Simulation summary

At the rVV10 level, trigonal GeInS₇Sb₃ [P3m1, no. 156] shows an atomic volume of 24.0 Å^3/atom.
At the GFN1-xTB (tight binding) level, rhombohedral ordered AlAs₀.₅P₀.₅ [R3m, no. 160] (+1% biaxial strain in the (11-20) plane) shows an atomic volume of 21.8 Å^3/atom.
At the DFT (r2SCAN) level, orthorhombic GeNi₃PdSi [Pmma, no. 51] (at 3 GPa) shows an atomic volume of 12.0 Å^3/atom.
At the r2SCAN+D4 level, rhombohedral ILi₃S [R3, no. 146] shows an atomic volume of 21.0 Å^3/atom.
At the DFT (PBEsol) level, ScCu2InO4 [C2/m] (+3.6% biaxial strain in the (100) plane) shows an atomic volume of 13.8 Å^3/atom.
According to PW91, GaAlPSb [R3m] has an atomic volume of 25.1 Å^3/atom.
At the PET-MAD-S 1.6 (machine-learned potential) level, HfTi3Si4 [Pm] shows an atomic volume of 15.4 Å^3/atom.
According to PET-MAD-S 1.6 (machine-learned potential), tetragonal BaCuO₄Pb [I4mm, no. 107] (+1.5% biaxial strain in the (100) plane) has an atomic volume of 14.3 Å^3/atom.
According to DFT (PBEsol), monoclinic ordered NbAs₀.₅P₀.₅ [Pc, no. 7] has an atomic volume of 16.3 Å^3/atom.
At the DFT (PBE) level, rhombohedral ordered CdS₀.₅Se₀.₅ [R3̄m, no. 166] shows an atomic volume of 22.4 Å^3/atom.
At the DFT (PBEsol) level, CsCl-type AlRu shows an atomic volume of 13.2 Å^3/atom. In the lab, it shows a volume of 13.39 Å³/atom (diffraction).
At the AM05 level, tetragonal O₆Pb₂SnTi [I4mm, no. 107] shows an atomic volume of 13.1 Å^3/atom.
At the DFT (PBEsol) level, ScFeGe [P-62m] shows an atomic volume of 14.8 Å^3/atom.
At the GFN1-xTB (tight binding) level, monoclinic Mo₃S₆Se₂W [Cm, no. 8] (at 4 GPa) shows an atomic volume of 17.0 Å^3/atom.
According to r2SCAN+D3(BJ), hexagonal NaPSn [P6₃mc, no. 186] has an atomic volume of 24.9 Å^3/atom.
At the MACE-MPA-0 (machine-learned potential) level, tetragonal NbO₄V [I4̄m2, no. 119] shows an atomic volume of 12.9 Å^3/atom.
At the DFT (PBEsol) level, tetragonal CuMgO₂ [I4₁/amd, no. 141] shows an atomic volume of 9.5 Å^3/atom.
At the PET-OMat-S+D3(BJ) (machine-learned potential) level, monoclinic H₃O₃Sc [P2₁/c, no. 14] shows an atomic volume of 8.9 Å^3/atom.
At the PBE+U level, tetragonal BaGd₂MnO₅ [P4/mbm, no. 127] shows an atomic volume of 14.9 Å^3/atom.
According to DFT (LDA), hexagonal BaCuP [P6₃/mmc, no. 194] (-0.5% uniaxial strain along [0001]) has an atomic volume of 22.0 Å^3/atom.
At the PET-OMat-S+D3(BJ) (machine-learned potential) level, Sc4InAl2N7 [R3m] shows an atomic volume of 10.6 Å^3/atom.
At the PET-OMat-S (machine-learned potential) level, orthorhombic Fe₃Mn₂ [Fmmm, no. 69] shows an atomic volume of 11.3 Å^3/atom.
According to PBEsol+D3(BJ), cubic AgIn [Pm3̄m, no. 221] has an atomic volume of 18.8 Å^3/atom.
According to rSCAN, orthorhombic ordered Sn₀.₅Ge₀.₅ [Pmna, no. 53] (+1% biaxial strain in the (001) plane) has an atomic volume of 29.2 Å^3/atom.
At the AM05 level, B2 RhFe [Pm-3m] shows an atomic volume of 13.0 Å^3/atom. In the lab, RhFe (Pm-3m) shows a volume of 13.41 Å³/atom (diffraction).
At the DFT (r2SCAN) level, orthorhombic MgO₄SiZn [Imma, no. 74] (-2.4% uniaxial strain along [010]) shows an atomic volume of 9.4 Å^3/atom.
According to r2SCAN+rVV10, SnS [P63mc] (remark: doubtful: it relaxed to a cell whose proportions differ from the given one's by over 8%) has an atomic volume of 27.1 Å^3/atom. In experiments on SnS (Pnma), the volume is 24.54 Å³/atom (diffraction).
According to DFT (PBEsol), tetragonal NbO₅W [I4mm, no. 107] (at 3 GPa) has an atomic volume of 17.9 Å^3/atom.
According to DFT (PBE), trigonal CoNi₂Si₆ [P3̄m1, no. 164] (-4.5% biaxial strain in the (0001) plane) has an atomic volume of 12.3 Å^3/atom.
According to DFT (r2SCAN), cubic Cu₄InSn [F4̄3m, no. 216] (at 8 GPa) has an atomic volume of 14.2 Å^3/atom.
At the PET-OMAD-S (machine-learned potential) level, monoclinic CSi₄ [C2/m, no. 12] (at 9 GPa) shows an atomic volume of 14.9 Å^3/atom.
At the DFT (r2SCAN) level, tetragonal Cs₂O₁₂SrV₄ [P4/mmm, no. 123] (+3% uniaxial strain along [001]) shows an atomic volume of 18.9 Å^3/atom. As measured, unstrained Cs2O12SrV4 (P4/mmm) has a volume of 18.41 Å³/atom (diffraction).